Calculations on WMoSe4 in Pmmn with PBE+D3(BJ) yield a V/N of 19.8 Å^3/atom.

Calculations on cubic MoNiSi in F$\bar{4}$3m with PBE yield a V/N of 14.7 Å^3/atom.

With PBE, we obtain for SnGe in F-43m a V/N of 30.5 Å^3/atom.

With PET-OMAD-S+D3(BJ) (machine-learned potential), we obtain for trigonal BiSb$_{5}$Te$_{6}$ in P3m1 (+1.6% biaxial strain in the (0001) plane) a V/N of 29.9 Å^3/atom.

In the lab, unstrained ZrO2 (P21/c) shows a volume of 11.72 Å³/atom (diffraction). Calculations on monoclinic ZrO$_{2}$ in P2$_{1}$/c (-1.6% biaxial strain in the (100) plane) with rigid-ion Morse (force field) yield a V/N of 11.5 Å^3/atom.

With LDA, we obtain for cubic Hf$_{4}$C$_{3}$N in Pm$\bar{3}$m a V/N of 11.8 Å^3/atom.

With PBE, we obtain for tetragonal Hf$_{2}$ZrSnO$_{8}$ in I$\bar{4}$2m a V/N of 11.6 Å^3/atom.

Experimentally, unstrained CuBr (F-43m) has a volume of 23.03 Å³/atom (diffraction). With PET-MAD-S 1.6 (machine-learned potential), we obtain for zinc-blende CuBr (+2% biaxial strain in the (111) plane) a V/N of 22.9 Å^3/atom.

Calculations on Sb2ClBr5 in Amm2 with PBE+D3(BJ) yield a V/N of 34.2 Å^3/atom.

With r2SCAN+D3(BJ), we obtain for rhombohedral InGaTe$_{2}$ in R3m a V/N of 33.1 Å^3/atom.

With PET-OMat-S (machine-learned potential), we obtain for orthorhombic Cd$_{3}$SSe$_{2}$ in Immm a V/N of 22.8 Å^3/atom.

Calculations on TiSSe in P-3m1 with rVV10 yield a V/N of 21.0 Å^3/atom.

Calculations on hexagonal TaP in P$\bar{6}$m2 with PBEsol yield a V/N of 15.5 Å^3/atom.

With PBEsol, we obtain for orthorhombic Pb$_{2}$ZrTiO$_{6}$ in Pmm2 (started as Pmm2) a V/N of 13.6 Å^3/atom.

Calculations on monoclinic Zr$_{2}$As$_{3}$PS$_{12}$ in Pm with r2SCAN+D3(BJ) yield a V/N of 25.7 Å^3/atom.

As measured, unstrained Sr2CuO2Br2 (I4/mmm) has a volume of 19.50 Å³/atom (diffraction). With PBE+D4, we obtain for tetragonal Sr$_{2}$CuO$_{2}$Br$_{2}$ in I4/mmm (+2.4% biaxial strain in the (100) plane) a V/N of 20.4 Å^3/atom.

With r2SCAN, we obtain for cubic VPtSi in F$\bar{4}$3m (at 16 GPa) a V/N of 15.1 Å^3/atom.

With PBE, we obtain for tetragonal HfVTi$_{2}$O$_{8}$ in P422 a V/N of 10.0 Å^3/atom.

With PBEsol, we obtain for Sr2HfZrO6 in P4/mmm (at 10 GPa) a V/N of 13.2 Å^3/atom.

Calculations on monoclinic InGaCl$_{2}$Br$_{2}$ in C2/m (+1% biaxial strain in the (100) plane) with rev-vdW-DF2 yield a V/N of 27.3 Å^3/atom.

With PET-OMat-S (machine-learned potential), we obtain for monoclinic WRuN$_{2}$ in Cc a V/N of 10.6 Å^3/atom.

When In (I4/mmm) is measured, the volume is 26.14 Å³/atom (diffraction). Calculations on In in Im-3m with r2SCAN+D3(BJ) yield a V/N of 26.0 Å^3/atom.

With MACE-MPA-0 (machine-learned potential), we obtain for orthorhombic SrAl$_{2}$ZrO$_{6}$ in Imm2 (-0.8% biaxial strain in the (001) plane) a V/N of 10.5 Å^3/atom.

Calculations on tetragonal ZrHfO$_{4}$ in I$\bar{4}$m2 with r2SCAN+rVV10 yield a V/N of 14.0 Å^3/atom.